DFT results

PtAg3Zn4 [P4/mmm]; DFT-PBEsol; K0 129 GPa
SrC₂ [C2/m]; DFT (LDA); mean atomic volume 18 Å3/atom; vs observed: SrC2 (I4/mmm): volume 19.09 Å³/atom (diffraction)
RbKZnSn [P21/m], +2.4% biaxial strain in the (001) plane; CHGNet 0.3.0+D3(BJ) (machine-learned potential) (remark: doubtful: it relaxed to a cell whose proportions differ from the given one's by over 8%); mean atomic volume 35 Å3/atom
r-BN [R3m], +2% [112̄0] uniaxial strain; GFN1-xTB (tight binding); strain energy 8.580 meV per atom; axial stress under uniaxial loading (tensile positive) 14.70 GPa